Calculated properties

monoclinic BaBiO$_3$ (#12) by vdW-DF2 -> atomic volume 18.4 Å^3/atom; vs experiment: volume 16.42 Å³/atom (diffraction)
ordered Ga$_{0.6}$Al$_{0.4}$As (#119) by r2SCAN -> theoretical smallest direct gap 1.464 eV; vs experiment: Ga0.6Al0.4As (alloy, F-43m): band gap 1.92 eV (film, 296 K, band-edge photoluminescence peak energy, composition by AES)
B2 PdAl (Pm-3m), +1% uniaxial strain along [111] by MACE-MPA-0 (machine-learned potential) -> atomic volume 14.4 Å^3/atom
Y3Ni2MnAl3 (P-62m) by MS-B86bl -> electronic density of states near the Fermi level (within about 0.2 eV) 0.652 states/eV per atom, DOS spin polarization near E$_F$ 17.64 %, maximum local spin moment 3.026 Bohr magnetons
YTiAu6 (P1) by PET-OMat-S (machine-learned potential) -> atomic volume 18.7 Å^3/atom
RbO3I (R3m), on the lattice of KO3I by HSE06 -> theoretical smallest direct gap 3.526 eV; vs experiment: unstrained RbO3I (R3m): optical gap 4.0 eV (at an unstated temperature)
AlB$_2$Sb$_3$ (#186) by r2SCAN+D4 -> atomic volume 21.5 Å^3/atom
Hf$_4$BO$_3$ (#221) by HSE06 -> theoretical band gap 0.00 eV
AuPd5 (C2/m), at 16 GPa by PBEsol -> atomic volume 14.0 Å^3/atom
Ag2CuAlSe4 (I-4) by PBEsol+DMFT -> max. long-lived d moment (PM state) 0.024 Bohr magnetons, maximum equal-time d-shell moment 0.401 Bohr magnetons, quasiparticle mass renormalisation 1.004
YRu (#221), -1.5% axial strain in the [111] direction by r2SCAN -> electronic density of states near the Fermi level (within about 0.2 eV) 0.667 states/eV per atom, Fermi-surface average of v$_F$ 6.905 10⁵ m/s, strain energy E$_s$ 1.184 meV per atom, uniaxial stress (+ tensile, − compressive) -1.452 GPa
PdAu (#227) by MACE-MPA-0 (machine-learned potential) -> atomic volume 16.7 Å^3/atom
GeSiO4 (Fdd2), +3% uniaxial strain along [001], other dimensions held by MS0 -> orientationally averaged effective hole mass (harmonic average) 2.417 m₀
NpI3 (P63/m) by HISS (remark: not the ground state) -> atomic volume 38.7 Å^3/atom
Pb$_6$S$_5$Se (#12), -0.8% axial strain in the [100] direction by r2SCAN -> atomic volume 27.1 Å^3/atom
L12 AgCu$_3$ (#221) by r2SCAN -> atomic volume 13.1 Å^3/atom
Sb$_2$Ga$_3$P$_4$As (#160) by r2SCAN -> atomic volume 24.4 Å^3/atom
TaPtSe$_4$ (#15) by MS-B86bl (remark: doubtful: the cell's symmetry or starting geometry may have kept it from a lower structure) -> electronic density of states near the Fermi level (within about 0.4 eV) 0.462 states/eV per atom
Fe$_2$Pd$_3$Pt$_2$Ni (#38) by MS-B86bl -> total magnetic moment per atom 1.02 μ_B/atom
VTi$_2$S$_2$Se$_4$ (#156) by r2SCAN+D3(BJ) -> total magnetic moment per atom 0.11 μ_B/atom
Au$_3$Cd (#139), -1% axial strain in the [110] direction by BEEF-vdW -> electronic density of states near the Fermi level (within about 0.2 eV) 0.295 states/eV per atom, Fermi-surface average of v$_F$ 13.45 10⁵ m/s, strain energy E$_s$ 0.486 meV per atom, uniaxial stress (+ tensile, − compressive) -0.761 GPa
RuO$_2$ (#136), +1% biaxial strain parallel to (110) by AM05 -> electronic density of states near the Fermi level (within about 0.2 eV) 0.612 states/eV per atom, strain energy E$_s$ 4.114 meV per atom, average in-plane normal stress (+ tensile, − compressive) 6.717 GPa
ordered GeSe$_{0.5}$Te$_{0.5}$ (#31), -1.2% biaxial strain parallel to (010) by LDA (remark: doubtful: the gap is so narrow that the bands may be inverted) -> electron effective mass 0.35 m₀
Ni$_3$AuIn$_2$ (#191), -1.6% biaxial strain parallel to (0001) by PET-OMat-S (machine-learned potential) -> strain energy E$_s$ 6.327 meV per atom, average in-plane normal stress (+ tensile, − compressive) -3.881 GPa